DFT results

1. 4H-Ge, (10-10) plane strained biaxially by +3%: DFT-LDA (remark: without LO-TO splitting) maximum zone-center phonon frequency (no LO-TO splitting) 284 cm⁻¹; vs experiment: unstrained Ge (diamond cubic, Fd-3m): highest zone-centre phonon 300.5 cm⁻¹ (300 K, micro-Raman spectroscopy)
2. GeIn<sub>3</sub>SbSe<sub>7</sub> (P3m1), (0001) plane strained biaxially by -2.25%: rVV10 strain energy 8.364 meV atom⁻¹, half-trace of the in-plane stress tensor (compression negative) -2.273 GPa
3. W2SSe3 (P-3m1): GFN1-xTB (tight binding) V/N 18.3 Å^3/atom
4. Ti<sub>2</sub>HfSr<sub>3</sub>O<sub>9</sub> (P4/mmm): DFT (PBEsol) calculated band gap E<sub>g</sub> 1.74 eV
5. PbSn (R-3m), +1.5% biaxial strain in the (10-10) plane: DFT (PBE) lattice constant a 3.426 angstrom, c-axis length 17.55 angstrom, volumetric mass density 8.938 g/cm3, mean nearest-neighbour distance 3.426 angstrom, minimum first-shell distance around Sn 3.426 angstrom, maximum distance from Sn to its first-shell neighbors 3.593 angstrom
6. ordered Mg<sub>0.5</sub>Zn<sub>0.5</sub>S<sub>0.5</sub>Se<sub>0.5</sub> (P3m1), (0001) plane strained biaxially by -2%: DFT (PBE) hole effective mass (harmonic mean over directions) 0.433 m0, strain energy 6.606 meV atom⁻¹, half-trace of the in-plane stress tensor (compression negative) -2.242 GPa
7. Sn2GeSi5 (Cm): LAK (remark: doubtful: it includes the strain energy of another functional's geometry) heat of formation 0.22 eV per atom
8. RbLiMn3O6 (C2): DFT (PBEsol) net spin moment 0.45 μB/atom
9. B27 TiSi, +2.25% biaxial strain in (001), no Poisson relaxation: optB88-vdW electronic density of states near the Fermi level (within about 0.2 eV) 0.335 states/eV per atom
10. In<sub>3</sub>Lu (Pm-3m): PET-OMAD-S (machine-learned potential) v<sub>L</sub> (polycrystal) 3.095 km s⁻¹, polycrystalline shear wave velocity 1.453 km s⁻¹, Debye temperature from elastic constants 170.7 K; vs experiment: Debye temperature 151 K (AuCu3 type, single crystal, Bloch-Grüneisen fit to resistivity)
11. AlB<sub>3</sub>N<sub>3</sub>P (Pmm2): PBE+D3(BJ) heat of formation -0.52 eV per atom
12. PbGePBr (Pmn21), -1% biaxial strain in the (010) plane: rev-vdW-DF2 maximum distance from P to its first-shell neighbors 2.436 angstrom, perpendicular strain ε<sub>⊥</sub> along the (010) normal 0.759 %
13. 1T-NbTe<sub>2</sub> (P-3m1), +2.25% shear, axes [1-100] and [0001]: PBE+D3(BJ) lowest optical-branch frequency at the BZ center (negative for an imaginary mode) 110.6 cm⁻¹
14. 2H-SnS2 (P-3m1), -2.4% biaxial strain in the (0001) plane, other dimensions held: GW (G₀W₀@PBE) calculated smallest direct gap 2.739 eV; vs experiment: unstrained SnS2 (P-3m1): smallest direct gap 2.88 eV (optical measurement)
15. HfO<sub>2</sub> (P4<sub>2</sub>/mnm), keeping the TiO<sub>2</sub> lattice: PET-MAD-S 1.6 (machine-learned potential) lowest optical-branch frequency at the BZ center (negative for an imaginary mode) -221.7 cm⁻¹
16. SnTe<sub>2</sub>, sheet: rev-vdW-DF2 calculated band gap E<sub>g</sub> 0.00 eV
17. YLuAl2O6 (P-3m1), -2.4% biaxial strain in the (0001) plane: DFT (PBEsol) lattice constant a 3.316 angstrom, c-axis length 11.66 angstrom, volumetric mass density 6.187 g/cm3, mean nearest-neighbour distance 1.926 angstrom, minimum first-shell distance around Lu 2.178 angstrom, maximum distance from Lu to its first-shell neighbors 2.178 angstrom
18. ordered AlSb<sub>0.5</sub>As<sub>0.5</sub> (R3m): DFT (PBE) (remark: without LO-TO splitting) maximum zone-center phonon frequency (no LO-TO splitting) 346 cm⁻¹
19. TiTa<sub>2</sub>Mo<sub>2</sub>Se<sub>10</sub> (P3m1): rev-vdW-DF2 heat of formation -0.72 eV per atom
20. La4InSnSi4 (P4/m), at 4.5 GPa: DFT (PBE) ΔV/V<sub>0</sub> -6.510 %
21. Zn<sub>8</sub>PdV<sub>3</sub> (P4/mmm): optB88-vdW (remark: not the ground state; doubtful) electronic density of states near the Fermi level (within about 0.4 eV) 0.621 states/eV per atom, spin polarization P close to the Fermi level 18.08 %, max. atomic spin moment m<sub>s</sub> 1.768 Bohr magnetons
22. W3MoSe8 (Imm2): PBE+D3(BJ) (remark: doubtful) electron effective mass m* 0.48 m0
23. Mo<sub>2</sub>NbV<sub>2</sub>C<sub>5</sub> (I4/mmm): r2SCAN meta-GGA (remark: doubtful: it includes the strain energy of another functional's geometry) heat of formation -0.32 eV per atom
24. ordered Mg<sub>1.5</sub>Zn<sub>0.5</sub>SiO<sub>4</sub> (R-3m), (0001) plane strained biaxially by +1.6%: DFT (PBE) V/N 10.0 Å^3/atom